Formula & Symmetry & Functional & Volume [Å³ per atom] & measured \\
\hline
monoclinic Ni$_8$GaB$_2$ & C2/m & DFT-r2SCAN & 10 & - \\
tetragonal Pd$_5$TlSe & P4/mmm & DFT-r2SCAN & 17 & - \\
tetragonal Al$_2$Se$_5$ & I4/m & r2SCAN+rVV10 & 24 & - \\
monoclinic SeIBr & Cm & r2SCAN+rVV10 & 36 & - \\
trigonal TlSrCeCl$_6$ & P$\bar{3}$1c & r2SCAN+U & 35 & - \\
orthorhombic Cr$_2$TeSe$_2$ & Immm & DFT-r2SCAN & 23 & - \\
monoclinic Y$_6$CS$_5$ & C2/m & DFT-r2SCAN & 21 & - \\
orthorhombic Ca$_3$Cr$_2$O$_7$ & Cmc2$_1$ & r2SCAN+U & 11 & - \\
cubic ScHfFeRu & F$\bar{4}$3m & DFT-r2SCAN & 16 & - \\
monoclinic Ca$_5$Ga$_2$Sn$_5$ & C2/m & DFT-r2SCAN & 27 & - \\
orthorhombic La$_5$P$_4$Se & Immm & r2SCAN+rVV10 & 28 & - \\
UAg$_2$Na$_2$S$_4$ & C2/m & DFT-r2SCAN & 22 & - \\
hexagonal Gd$_5$Ge$_3$C & P6$_3$/mcm & DFT-r2SCAN & 23 & - \\
rhombohedral Cs$_2$Mg$_3$ScF$_{12}$ & R$\bar{3}$m & DFT-r2SCAN & 16 & - \\
orthorhombic CoRuIr$_4$ & Cmc2$_1$ & DFT-r2SCAN & 14 & - \\
cubic ZrPdPtZn & F$\bar{4}$3m & DFT-r2SCAN & 16 & - \\
orthorhombic LiInTeSe & I2$_1$2$_1$2$_1$ & r2SCAN+rVV10 & 29 & - \\
monoclinic Sc$_2$Rh$_4$Ga$_3$ & C2/m & DFT-r2SCAN & 15 & - \\
orthorhombic Co$_3$Pt & Cmmm & DFT-r2SCAN & 12 & - \\
rhombohedral Tl$_3$Ce$_3$PaS$_8$ & R$\bar{3}$m & r2SCAN+rVV10 & 30 & - \\
orthorhombic K$_3$PtO$_2$ & Pnnm & DFT-r2SCAN & 22 & - \\
rhombohedral Mg$_2$NbVO$_6$ & R3 & r2SCAN+U & 11 & - \\
tetragonal RaPa$_2$S$_5$ & I4/mcm & r2SCAN+rVV10 & 25 & - \\
tetragonal YZr$_2$Rh$_2$ & I4/mmm & DFT-r2SCAN & 22 & - \\
monoclinic CsTlSiSeS$_2$ & C2/m & r2SCAN+rVV10 & 31 & - \\
monoclinic Sc$_2$Br$_3$ & C2/m & r2SCAN+rVV10 & 28 & - \\
monoclinic La$_6$Sb$_5$S & C2/m & r2SCAN+rVV10 & 33 & - \\
orthorhombic TaW$_3$Mo$_8$ & Immm & DFT-r2SCAN & 16 & - \\
rhombohedral Sc$_8$CSe$_4$S$_3$ & R$\bar{3}$m & DFT-r2SCAN & 18 & - \\
orthorhombic Au$_2$PdGa & Fmmm & DFT-r2SCAN & 16 & - \\
Sc4Ir7Ga6 & Im-3m & DFT-r2SCAN & 16 & - \\
Ba3Al2Sn2 & Immm & DFT-r2SCAN & 36 & volume = 35.41 Å³/atom (diffraction) \\